Calculated properties

| Crystal | Symmetry | Case | Method | Remark | Result | experimental value |
|---|---|---|---|---|---|---|
| cubic BaF2 | - | -1.5% [110] uniaxial strain | PBEsol | without LO-TO splitting | highest Γ-point phonon frequency 248 cm⁻¹ | unstrained BaF2 (fluorite, Fm-3m): highest zone-centre phonon = 240.9 cm⁻¹ (single crystal, 300 K, Raman spectroscopy) |
| CaCd2P2 | P-3m1, No. 164 | - | PBEsol | - | theoretical smallest direct gap 0.888 eV | band gap = 1.58 eV (powder, photoluminescence) |